SCAN run on TaIrAl2 (space group I-4m2, #119) finished: total density of states (TDOS) at E_F = 0.505 states/eV per atom, Fermi velocity averaged over the Fermi surface = 3.826 10⁵ m/s
PBE run on Sr2NbSnO6 (space group P4/mmm, #123), under an applied pressure of 12 GPa finished: total density of states (TDOS) at E_F = 0.386 states/eV per atom
PBE run on face-centered cubic Pt finished: total density of states (TDOS) at E_F = 2.083 states/eV per atom, Fermi velocity averaged over the Fermi surface = 3.870 10⁵ m/s, VRH shear modulus G = 55.03 GPa, E_VRH = 153.8 GPa, elastic stiffness constant C11 = 309.0 GPa, elastic stiffness constant C12 = 221.0 GPa [experiment: shear modulus 64 GPa (fcc), Young's modulus 169 GPa (polycrystal, 293 K, annealed at 700 °C, dynamic), C11 346.7 GPa (single crystal, 300 K), C12 250.7 GPa (fcc, 298 K)]
r2SCAN+rVV10 run on Si2CGe (space group R3m, #160), -3% axial strain in the [0001] direction finished: total density of states (TDOS) at E_F = 0.146 states/eV per atom, strain energy E_s = 11.30 meV per atom, σ_uniaxial (tensile > 0) = -8.330 GPa
PBE run on PdNiGe2 (space group P4mm, #99) finished: total density of states (TDOS) at E_F = 0.296 states/eV per atom, Fermi velocity averaged over the Fermi surface = 6.583 10⁵ m/s
PW91+U run on CdCu3O4 (space group Pm, #6), under an applied pressure of 5 GPa finished: total density of states (TDOS) at E_F = 0.505 states/eV per atom
LDA run on WSbI (space group P-6m2, #187) finished: total density of states (TDOS) at E_F = 0.920 states/eV per atom
optB86b-vdW run on Fe2Co2PdPtMnNi (space group R3m, #160), under an applied pressure of 6 GPa finished: total density of states (TDOS) at E_F = 1.235 states/eV per atom, degree of spin polarisation around E_F = -59.98 %, maximum spin magnetic moment on a single atom = 3.288 μ_B
revPBE run on PtNi3Al4 (space group P4/mmm), +1.6% biaxial strain in the (001) plane finished: total density of states (TDOS) at E_F = 0.413 states/eV per atom
r2SCAN run on AuSbS2 (space group C2/m, #12), under an applied pressure of 1 GPa finished: total density of states (TDOS) at E_F = 0.207 states/eV per atom, Fermi velocity averaged over the Fermi surface = 8.176 10⁵ m/s
LDA run on MoReSe4 (space group P-6m2, #187) finished: total density of states (TDOS) at E_F = 0.855 states/eV per atom, maximum spin magnetic moment on a single atom = 0.000 μ_B
rVV10 run on FeBN2 (space group P-6m2) finished: total density of states (TDOS) at E_F = 0.383 states/eV per atom, Fermi velocity averaged over the Fermi surface = 3.463 10⁵ m/s
PBEsol run on PdPtGe2 (space group Pmc21) finished: total density of states (TDOS) at E_F = 0.289 states/eV per atom, total energy with respect to the P4mm structure = -67.23 meV per atom
PBEsol run on ordered NiGe0.5Si0.5 (space group Pmc2_1, #26), (001) plane strained biaxially by -3% finished: total density of states (TDOS) at E_F = 0.261 states/eV per atom, strain energy E_s = 13.74 meV per atom, average in-plane normal stress (+ tensile, − compressive) = -6.082 GPa
r2SCAN run on Al2PBi (space group R-3m, #166) finished: total density of states (TDOS) at E_F = 0.382 states/eV per atom, Fermi velocity averaged over the Fermi surface = 9.897 10⁵ m/s
PBE run on Mn3Ni3AsP2 (space group P-62m, #189) (remark: not the ground state) finished: total density of states (TDOS) at E_F = 0.786 states/eV per atom, degree of spin polarisation around E_F = -29.67 %, maximum spin magnetic moment on a single atom = 2.588 μ_B
r2SCAN run on NiZnSn2 (space group P-3m1, #164), (0001) in-plane biaxial strain of -3%, no out-of-plane cell relaxation finished: total density of states (TDOS) at E_F = 0.356 states/eV per atom, Fermi velocity averaged over the Fermi surface = 9.505 10⁵ m/s, average in-plane normal stress (+ tensile, − compressive) = -7.421 GPa
LDA run on ordered Ga0.125Al0.875 (space group R-3m, #166) finished: total density of states (TDOS) at E_F = 0.426 states/eV per atom
PBEsol run on beta-MnO2 (space group P4_2/mnm, #136) finished: total density of states (TDOS) at E_F = 0.229 states/eV per atom, maximum spin magnetic moment on a single atom = 2.133 μ_B [experiment: ordered moment 2.34 μB (for Mn)]
PBE run on Au3Ag3Sn2 (space group Pm, #6), constrained to the Au3Cu3Sn2 lattice finished: total density of states (TDOS) at E_F = 0.241 states/eV per atom
r2SCAN run on Sr2ZrNbO6 (space group P4/mmm, #123) finished: total density of states (TDOS) at E_F = 0.264 states/eV per atom
LDA run on fcc Ag finished: total density of states (TDOS) at E_F = 0.257 states/eV per atom, Fermi velocity averaged over the Fermi surface = 14.38 10⁵ m/s, VRH shear modulus G = 38.73 GPa, E_VRH = 106.3 GPa, elastic stiffness constant C11 = 167.0 GPa, elastic stiffness constant C12 = 125.8 GPa [experiment: shear modulus 28 GPa (approximate), Young's modulus 80 GPa (bulk), C11 124 GPa (single crystal, 300 K), C12 90.7 GPa (fcc, single crystal, 298 K, adiabatic)]
r2SCAN run on hcp Mn (space group P63/mmc) finished: total density of states (TDOS) at E_F = 1.324 states/eV per atom, Fermi velocity averaged over the Fermi surface = 3.242 10⁵ m/s
PW91 run on Mn3Co3AsP2 (space group P-62m), +2.25% shear strain between [1-100] and [11-20] finished: total density of states (TDOS) at E_F = 0.540 states/eV per atom, degree of spin polarisation around E_F = -33.23 %, maximum spin magnetic moment on a single atom = 2.847 μ_B
rVV10 run on ScGe2InTe5 (space group P3m1, #156) finished: total density of states (TDOS) at E_F = 0.148 states/eV per atom
r2SCAN run on WSeO6 (space group P4/mmm, #123), under an applied pressure of 3 GPa finished: total density of states (TDOS) at E_F = 0.152 states/eV per atom
PBEsol run on Zr3Sc (space group Pm-3m, #221), applied [110]–[001] shear of +2.25% finished: total density of states (TDOS) at E_F = 1.607 states/eV per atom
LDA run on Sr2ZrRuO6 (space group P4/mmm, #123) finished: total density of states (TDOS) at E_F = 0.453 states/eV per atom, degree of spin polarisation around E_F = 16.37 %, maximum spin magnetic moment on a single atom = 0.891 μ_B
PBE run on Hf3O (space group R-3c) finished: total density of states (TDOS) at E_F = 0.263 states/eV per atom
PBE+D3 run on Sn4CuAu3 (space group P-3m1, #164), (0001) plane strained biaxially by +2% finished: total density of states (TDOS) at E_F = 0.357 states/eV per atom
MS2 run on CaGa2 (space group P6/mmm, #191) finished: total density of states (TDOS) at E_F = 0.418 states/eV per atom, Fermi velocity averaged over the Fermi surface = 7.335 10⁵ m/s
PBE run on rock-salt ZrN (space group Fm-3m, #225), +1% axial strain in the [001] direction finished: total density of states (TDOS) at E_F = 0.344 states/eV per atom, Fermi velocity averaged over the Fermi surface = 9.954 10⁵ m/s, strain energy E_s = 1.725 meV per atom, σ_uniaxial (tensile > 0) = 4.567 GPa